{"compound": "BaRhGeSi₂", "space_group": "I4mm", "method": "HSEsol", "volume [Å³ per atom]": 19.2}
{"compound": "Cs₂AlCl₅", "space_group": "I4mm", "method": "hybrid DFT (HSE06)", "remark": "doubtful: it includes the strain energy of another functional's geometry", "formation energy [eV per atom]": -1.96}
{"compound": "SrBiBS₄", "space_group": "C2/m", "system": "+1.2% (100) biaxial strain", "method": "r2SCAN+D3(BJ)-ATM", "calculated smallest direct gap [eV]": 2.251}
{"compound": "rock-salt barium oxide", "lab value": "Poisson's ratio = 0.297 (isotropic average of measured elastic constants), longitudinal speed of sound = 4.523 km/s (rock salt, 298 K, adiabatic, Hill average of single-crystal constants, ultrasonic pulse), transverse speed of sound = 2.436 km/s (rock salt, single crystal, 298 K, Hill average from single-crystal constants, ultrasonic pulse), Debye temperature = 291 K (NaCl structure, from elastic constants, from measured elastic constants)", "method": "DFT (LDA)", "Poisson's ratio (Hill average)": 0.296, "longitudinal speed of sound in a polycrystal [km/s]": 4.737, "transverse speed of sound in a polycrystal [km/s]": 2.549, "elastic Debye temperature [K]": 310.4}
{"compound": "WMo₂C₃", "space_group": "Amm2", "method": "PET-OMat-S (machine-learned potential)", "formation energy [eV per atom]": -0.20}
{"compound": "Hf₂WSb", "space_group": "P4/mmm", "method": "PET-OMat-S (machine-learned potential)", "shear modulus (Hill average) [GPa]": 51.89, "Young's modulus (Hill average) [GPa]": 138.4, "elastic constant C11 [GPa]": 212.7, "elastic constant C12 [GPa]": 119.1, "elastic constant C13 [GPa]": 94.72, "elastic constant C33 [GPa]": 205.0}
{"compound": "Ba₄N₂FI", "space_group": "R3̄m", "method": "hybrid DFT (HSE06)", "lowest optical phonon at the zone centre (negative if imaginary) [cm⁻¹]": 24.20}
{"compound": "B4Al2PSb5", "space_group": "P3m1", "method": "DFT (LDA)", "density of states within about 0.4 eV of the Fermi level [states/eV per atom]": 0.133}
{"compound": "TeO₃ (tellurium trioxide)", "space_group": "R3̄c", "system": "uniaxial [0001] strain of +0.8%", "lab value": "unstrained TeO3 (VF3-type rhombohedral (phase I, beta-TeO3), R-3c): band gap = 3.25 eV (powder)", "method": "DD-PBE0", "calculated band gap [eV]": 3.12}
{"compound": "LuCoZn", "space_group": "Imma", "method": "hybrid DFT (HSE06)", "volume [Å³ per atom]": 16.0}
{"compound": "Sc₂Co₅NiB₄", "space_group": "Cmmm", "method": "MACE-MPA-0 (machine-learned potential)", "elastic Debye temperature [K]": 677.5}
{"compound": "Mo₂Ru₃Ag₃", "space_group": "Amm2", "method": "BLYP", "density of states within about 0.2 eV of the Fermi level [states/eV per atom]": 0.683}
{"compound": "Ga₄AlBN₆", "space_group": "R3", "system": "at 2 GPa", "method": "DFT (r2SCAN)", "remark": "without LO-TO splitting", "highest zone-center phonon [cm⁻¹]": 811}
{"compound": "Ni₂In₃", "space_group": "P3̄m1", "system": "(112̄0) plane strained biaxially by +2%, remaining dimensions unchanged", "method": "MS0", "calculated band gap [eV]": 0.00}
{"compound": "MgDy₂Co₂", "space_group": "Immm", "system": "at 1.5 GPa", "method": "DFT (PBEsol)", "magnetic moment [μB per atom]": 1.97}
{"compound": "Lu₂CrO₆", "space_group": "I4̄2m", "method": "hybrid DFT (HSE06)", "calculated band gap [eV]": 3.74}